First-principles data

When CaSnO3 (Pnma) is calculated with r2SCANh, the calculated band gap is 4.18 eV. Experiment gives CaSnO3 (Pnma) a band gap of 4.4 eV (powder, diffuse reflectance).
We ran DFT (r2SCAN) on CsKAlF5 (Pmmm) and found that its calculated band gap is 7.00 eV.
We ran r2SCAN+U on Ba4CoO5 (No. 63) and found that its calculated band gap is 1.33 eV.
We ran HSEsol on BeGa2S4 (No. 111) and found that its calculated band gap is 3.39 eV.
We ran DFT (r2SCAN) on ReCoNi2 (No. 59) (ISPIN = 1) and found that its calculated band gap is 0.00 eV.
We ran hybrid DFT (HSE06) on SrLaAuO4 (No. 107) and found that its calculated band gap is 0.00 eV.
We ran hybrid DFT (HSE06) on Cu2HfTe3 (No. 12) and found that its calculated band gap is 0.55 eV.
When Na2MnSnSe4 (No. 82) is calculated with DFT (r2SCAN), the calculated band gap is 1.69 eV.
We ran DFT (r2SCAN) on chalcopyrite cadmium germanium phosphide and found that its calculated band gap is 1.25 eV. In experiments on CdGeP2 (I-42d), the band gap is 1.72 eV (chalcopyrite).
We ran hybrid DFT (HSE06) on AcTaO4 (No. 13) and found that its calculated band gap is 5.57 eV.
We ran hybrid DFT (HSE06) on K2PdPt3O6 (R-3m) and found that its calculated band gap is 0.86 eV.
We ran DFT (r2SCAN) on PaNiOs (Imma) and found that its calculated band gap is 0.00 eV.